Compound; Space group; System; Functional; Remark; Magnetic moment [μB/atom]; experiment
cubic Laves phase TmAl2; -; -; rSCAN; -; 0.51; saturation moment per atom 2.137 μB (2 K, SQUID magnetometry)
Sc2MnCdC; P4/mmm; in the Sc2MnAuC lattice; HSE06; -; 0.66; -
Nb2FeIr3; Cmmm; -; TM; -; 0.16; -
RuNi2Pt2Pd; P4/mmm; -1% equibiaxial strain in (001); r²SCAN; -; 0.37; -
Pr2Ti2O5S2; I4/mmm; -; HSE06; -; 0.36; -
FeBi3O7; C222_1; -; r²SCAN; not the ground state; 0.29; -
Co2LiSi; Fm-3m; in the Co2FeSi lattice; BEEF-vdW; -; 0.00; -
Fe6PtPd; Fm-3m; +0.5% uniaxial strain parallel to [001]; WC; -; 2.08; -